Computed values

crystal	space group	case	lab value	functional	remark	result
EuNi4B	#191	-	-	PBE+U	-	net magnetic moment μ 1.14 μ_B/atom
TaWAs2	#25	-2.4% biaxial strain parallel to (100)	-	LDA+SOC	-	computed energy band gap 0.00 eV
copper indium oxide (CuInO2)	#160	-	-	HSEsol	-	computed energy band gap 0.00 eV
palladium sulfide (PdS)	#131	-	PdS (P42/m): volume = 17.08 Å³/atom (diffraction)	r²SCAN	-	volume 18.9 Å^3/atom
ordered Mo0.5W0.5	#123	-	-	PET-OMat-S (machine-learned potential)	-	lowest zone-center optical phonon frequency (negative if imaginary) 74.05 1/cm
Ti2GeO6	#21	under uniaxial strain of -1.2% in the [100] direction	-	PBEsol	-	lowest zone-center optical phonon frequency (negative if imaginary) -38.91 1/cm; ε∞ (isotropic average) 3.235; direction-averaged n(0) 1.798
FeNiZnPb	#99	-	-	PBEsol	-	E_form 0.28 eV atom⁻¹
bismuth scandate (BiScO3)	#161	-	-	PBE	-	density ρ 7.103 g/cm3; average nearest-neighbour interatomic distance 2.120 Å; length of lattice vector a 5.783 Å; lattice parameter c 14.62 Å; average of the 6 shortest interatomic distances from the Bi site 2.422 Å
ordered Ge0.25Si0.75O2	#65	under uniaxial strain of -2.25% in the [010] direction	-	PET-OMat-S (machine-learned potential)	-	E_strain 6.762 meV/atom; uniaxial stress (tension positive) -11.69 GPa
InGaAl2As2Sb2	#5	-	-	SevenNet-l3i5 (machine-learned potential)	-	volume 28.2 Å^3/atom
hcp magnesium	#194	-3.6% biaxial strain parallel to (11-20)	-	MEAM (force field)	-	E_strain 13.07 meV/atom; average in-plane stress (σxx + σyy)/2 (tensile > 0) -2.506 GPa
Mg2ZnO3	#12	C2/m ordering, 44% unlike pairs	-	LDA	doubtful: it includes the strain energy of another functional's geometry	relative energy taking the C2/m atomic ordering with 50% unlike-species pairs as zero 3.774 meV/atom
Li2VNbO6	#146	-	-	PBEsol	-	computed direct gap Eg,dir 2.658 eV
OI-hafnium oxide	-	-	HfO2 (monoclinic, P21/c): smallest direct gap = 5.61 eV (powder, 300 K, diffuse reflectance)	PBE0@PBE	-	computed direct gap Eg,dir 6.583 eV
rock-salt VN	Fm-3m	-	volume = 8.82 Å³/atom (293 K, diffraction)	GFN1-xTB (tight binding)	-	volume 8.3 Å^3/atom
AlGe2TaO6	Fm-3m	at 7.5 GPa	-	PBEsol	-	reciprocal of the direction-averaged inverse hole effective mass 0.399 m_0
MoSiC2	#156	-	-	PBE	without LO-TO splitting	highest-frequency Γ mode without LO–TO splitting 760 1/cm
Ti2Ni2AlP	#160	-	-	r²SCAN	-	volume 14.4 Å^3/atom
Y2Sc2InN5	#160	-	-	AM05	-	reciprocal of the direction-averaged inverse hole effective mass 0.418 m_0
Ga4TeSeS2	-	sheet	-	LDA	doubtful	ionization potential 5.34 eV
carbon (C)	#227	-	volume = 5.67 Å³/atom (323 K, diffraction)	WC	-	volume 5.8 Å^3/atom
PdNiAu2Sn4	#164	+2.4% biaxial strain parallel to (0001)	-	PBEsol	-	volume 20.5 Å^3/atom
Be3CoFe8O16	P-4m2	-	-	PBE+U	-	net magnetic moment μ 1.32 μ_B/atom
ZrMoCS	#187	-	-	MACE-MPA-0 (machine-learned potential)	-	GH 66.00 GPa; Young's modulus (Voigt–Reuss–Hill average) 174.9 GPa; c11 268.3 GPa; c12 123.6 GPa; c13 125.3 GPa; c33 219.8 GPa